* Cs$_3$As (P6$_3$cm): rVV10 atomic volume 47.4 Å3/atom; vs experiment: volume 46.77 Å³/atom (293 K, diffraction)
* SrMgF4 (P21): r²SCAN atomic volume 13.2 Å3/atom; vs experiment: volume 13.31 Å³/atom (298 K, diffraction)